{"formula": "ScGeSbSe4", "sg": "R3m", "case": "+1.6% biaxial strain in the (0001) plane", "xc": "rev-vdW-DF2", "calculated band gap [eV]": 0.22}
{"formula": "bismuth tungstate (Bi2WO6)", "sg": "Aea2", "case": "-2% (100) biaxial strain", "xc": "AM05", "calculated band gap [eV]": 2.17}
{"formula": "ZnHg5S4TeSe", "sg": "Pm", "case": "P = 0.5 GPa", "xc": "GAM", "calculated band gap [eV]": 0.00}
{"formula": "Cr4W4Ta", "sg": "I4/mmm", "xc": "HSEsol", "calculated band gap [eV]": 0.00}
{"formula": "PtZrHfSe6", "sg": "Cm", "xc": "DFT-HSE06", "calculated band gap [eV]": 1.22}
{"formula": "ZrHf2SiC4", "sg": "P3m1", "case": "P3m1 ordered phase, 20% dissimilar pairs", "xc": "HLE17", "calculated band gap [eV]": 1.48}
{"formula": "2H-tantalum diselenide", "sg": "P63/mmc", "xc": "LDA (VWN)", "calculated band gap [eV]": 0.00, "measured": "band gap = 0 eV (a metal, no gap)"}
{"formula": "CuLuSSe", "sg": "C2/m", "case": "at the lattice parameters of ScCuSSe", "xc": "DFT-r2SCAN", "calculated band gap [eV]": 1.24}